Relaxed structures from a DFT study of anatase TiO2 (I41/amd) with Sn on 6.25% of the Ti sites (1.8×10²¹ cm⁻³); periodic array of neutral dopants, at the undoped r2SCAN lattice

They can include metastable forms, forms that only their symmetry keeps from distorting, and reference structures, such as a clean host or a free molecule. Many lattices were held, and may come from another functional.

A doped cell (SnTi15O32), relaxed in r2SCAN on the undoped crystal's lattice:
{"group": "I-4m2", "cell": {"a": 7.555, "c": 19.16}, "sites": [["O", "4e", 0, 0, 0.104], ["O", "4e", 0, 0, 0.3923], ["O", "4f", 0, 0.5, 0.1035], ["O", "4f", 0, 0.5, 0.6062], ["O", "8i", 0, 0.2492, 0.0218], ["O", "8i", 0, 0.2498, 0.7301], ["O", "8i", 0, 0.2508, 0.2294], ["O", "8i", 0, 0.2579, 0.5241], ["O", "16j", 0.2487, 0.2492, 0.1469], ["Sn", "2b", 0, 0, 0.5], ["Ti", "2a", 0, 0, 0], ["Ti", "4f", 0, 0.5, 0.0003], ["Ti", "8h", 0.2482, 0.2518, 0.25], ["Ti", "8i", 0, 0.2494, 0.1248], ["Ti", "8i", 0, 0.2535, 0.6283]]}
